We ran SevenNet-l3i5 (machine-learned potential) on Cs2Pb2ClBr5 in Fmm2 (-0.8% biaxial strain in the (010) plane) and found that its energy difference ΔE with respect to the unstrained lattice is 0.536 meV per atom and its direction-averaged in-plane stress σip (positive for tension) is -0.264 GPa. We ran PET-MAD-S 1.6+D3(BJ) (machine-learned potential) on cubic BTO (+1% uniaxial strain along [001]) and found that its energy difference ΔE with respect to the unstrained lattice is 0.982 meV per atom and its uniaxial stress σ (positive in tension) is 2.473 GPa. We ran SevenNet-l3i5 (machine-learned potential) on Ba2PbSnO6 in P4/mmm and found that its K0 is 116 GPa. When beta-silver(I) telluride (-0.75% biaxial strain in the (001) plane) is calculated with r2SCAN, the average volume per atom is 22.9 A^3/atom. In experiments on unstrained Ag2Te (P21/c), the volume is 22.61 Å³/atom (diffraction). We ran PET-OMAD-S (machine-learned potential) on Sn3Si2GeO12 in P2, monoclinic and found that its average volume per atom is 14.1 A^3/atom. When zinc metasilicate in C2/m, monoclinic (+3% uniaxial strain along [010], other dimensions held) is calculated with r2SCAN, the minimum optical phonon frequency ω_min at the Γ point (imaginary modes negative) is 76.57 cm^-1. We ran PBEsol on SnSi3C2Ge2 in Pmm2, orthorhombic (+2% biaxial strain in the (001) plane) and found that its average volume per atom is 17.0 A^3/atom. When AlBN2 in P-6m2, hexagonal is calculated with HSE06, the calculated electronic band gap is 3.46 eV. We ran r2SCAN on CoNi3Ge2Si2 in Pm, monoclinic (+0.5% uniaxial strain along [001]) and found that its first-shell Co bond distance (max.) is 2.835 Å. We ran PBE on HfNb3O8 in Immm, orthorhombic (+3.6% biaxial strain in the (010) plane) and found that its average volume per atom is 12.9 A^3/atom. We ran HSE06@PBE on Cd2Zn2S3Se in P3m1, trigonal and found that its calculated min. direct gap is 2.026 eV. When Cd7Ge in P4/mmm, tetragonal is calculated with PET-OMat-S (machine-learned potential), the ΔEf is 0.06 eV per atom.